Q: What does GFN1-xTB (tight binding) give for B5N4Sb (I-4, No. 82)?
A: The electron effective mass is 1.87 m_0.

Task: estimate the MACE-MPA-0 (machine-learned potential) result for InB3SbAs3 (Pm, No. 6).
Answer: average volume per atom 18.4 Å³ per atom

Q: What does DFT (LDA) give for GaAl2Sb3 (I-4m2)?
A: The calculated minimum direct energy gap is 0.562 eV.

Q: What does DD-r2SCANH give for bismuth oxysulfide (P-3m1, No. 164) ((0001) biaxial strain, ε = +1%)?
A: The calculated band gap is 2.38 eV.

Q: What does DFT-r2SCAN give for In2GaAsPSb (Cm, No. 8) (shear strain of +1.12% between the [100] and [010] directions)?
A: The mean nearest-neighbor separation is 2.506 Å, the shortest bond length from As to its first coordination sphere is 2.517 Å and the maximum first-shell As–neighbour separation r_max is 2.651 Å.

Task: estimate the MACE-MPA-0 (machine-learned potential) result for Fe3Pt6MnNi2 (C2/m, No. 12) (remark: not the ground state).
Answer: transverse acoustic velocity v_T in polycrystalline form 2.300 km/s and Θ_D (elastic) 318.4 K

Task: estimate the DFT-PBEsol result for Pb3Sn2HgTe6 (C2/m, No. 12).
Answer: compression modulus 46 GPa

Q: What does PBEsol+DMFT give for Cs2SrMnI4Br2 (I4/mmm, No. 139)?
A: The largest paramagnetic-state d-shell local moment at long times is 4.872 Bohr magnetons and the largest instantaneous d-shell magnetic moment is 4.885 Bohr magnetons.

Q: What does PET-MAD-S 1.6 (machine-learned potential) give for chalcopyrite zinc tin nitride?
A: The ΔH_f is -0.13 eV/atom.

Task: estimate the MACE-MPA-0 (machine-learned potential) result for Nb3As (Pm-3n).
Answer: ΔH_f -0.35 eV/atom

Task: estimate the DFT-HSE06 result for CaPdF6 (Fm-3m, No. 225) ((111) biaxial strain, ε = +3%).
Answer: calculated band gap 4.29 eV

Q: What does r2SCAN+rVV10+SOC give for magnesium hexafluorostannate (Fm-3m, No. 225)?
A: The average volume per atom is 15.1 Å³ per atom.

Task: estimate the PET-MAD-S 1.6 (machine-learned potential) result for GaB5P6 (P31m, No. 157).
Answer: G_VRH 125.5 GPa, Hill-averaged Young's modulus 295.4 GPa, highest zone-center phonon frequency of the computed cell 786.7 cm⁻¹, mixing enthalpy with respect to P63mc GaP and P63mc BP 97.32 meV/atom, ν_H 0.176 and calculated Vickers hardness (empirical relation) 18.96 GPa

Task: estimate the DFT-PBEsol result for SiSn (Cm, No. 8) (remark: without LO-TO splitting).
Answer: top zone-centre optical mode 451 cm⁻¹

Task: estimate the DFT-r2SCAN result for MgZnS2 (P3m1, No. 156) (+1% axial strain in the [1-100] direction) (remark: without LO-TO splitting).
Answer: top zone-centre optical mode 366 cm⁻¹

Q: What does DFT-r2SCAN give for InAl3P3As (P3m1) (remark: without LO-TO splitting)?
A: The top zone-centre optical mode is 457 cm⁻¹.

Task: estimate the DFT-r2SCAN result for Rb3ClBr2 (Immm, No. 71).
Answer: calculated band gap 4.99 eV

Q: What does DFT-r2SCAN give for MgZn2SeTeS (Cm, No. 8) (remark: without LO-TO splitting)?
A: The top zone-centre optical mode is 354 cm⁻¹.

Task: estimate the r2SCAN+D3(BJ) result for TiSn2Se6 (C2/m, No. 12) (-3.6% [010] uniaxial strain, lateral dimensions fixed) (remark: without LO-TO splitting).
Answer: top zone-centre optical mode 280 cm⁻¹

Q: What does DFT-PBEsol give for Mg3Hf2ZrO9 (Cmmm, No. 65) (remark: doubtful)?
A: The ⟨ε_∞⟩ is 4.628 and the orientationally averaged refractive index in the long-wavelength limit is 2.151.

Q: What does HSE12s give for BeZn2Se2Te (P3m1)?
A: The calculated band gap is 2.45 eV.

In experiments on Lu2Si2O7 (C2/m), the volume is 12.51 Å³/atom (293 K, diffraction).
Q: What does DFT-r2SCAN give for β-lutetium pyrosilicate?
A: The average volume per atom is 12.5 Å³ per atom.

Task: estimate the DD-RSH-CAM result for K2CaIBr3 (Cm, No. 8) (+3% axial strain in the [010] direction).
Answer: calculated band gap 6.27 eV

When TiNi (P21/m) is measured, the volume is 13.69 Å³/atom (diffraction).
Task: estimate the EAM (force field) result for B19 nitinol (remark: doubtful: it relaxed to a cell whose proportions differ from the given one's by over 8%).
Answer: average volume per atom 14.1 Å³ per atom

Task: estimate the MS-B86bl result for cesium hexafluoroosmate(V) (R-3m, No. 166).
Answer: ΔH_f -1.99 eV/atom

Q: What does DFT (LDA) give for YPdP (F-43m, No. 216)?
A: The electron effective mass is 0.40 m_0.

Q: What does DFT-r2SCAN give for MgHg2Zn3O6 (P3m1)?
A: The average volume per atom is 13.4 Å³ per atom.

Q: What does HISS give for Lu2PbI2 (R-3m, No. 166) ((0001) biaxial strain, ε = -0.75%)?
A: The calculated minimum direct energy gap is 1.252 eV.

Q: What does DFT-PBEsol give for tellurium dioxide (C2, No. 5) (P = 3 GPa)?
A: The relative change in volume ΔV/V_0 is -7.181 %.

Q: What does PET-MAD-S 1.6 (machine-learned potential) give for Ge5Si3C2 (R3m, No. 160)?
A: The ΔH_f is 0.44 eV/atom.

In the lab, KTaO3 (Pm-3m) shows a band gap of 3.5 eV (powder, diffuse reflectance).
Q: What does DFT-PBEsol give for KTaO3 (Pm-3m)?
A: The calculated band gap is 2.14 eV.

Task: estimate the DFT-PBEsol result for Ag4SnBi (P4/mmm, No. 123).
Answer: DOS near E_F (about ±0.2 eV) 0.368 states/eV per atom, elastic stiffness constant C11 68.02 GPa, elastic stiffness constant C12 106.8 GPa, elastic stiffness constant C13 83.18 GPa, elastic stiffness constant C33 95.64 GPa and elastic stiffness constant C44 25.74 GPa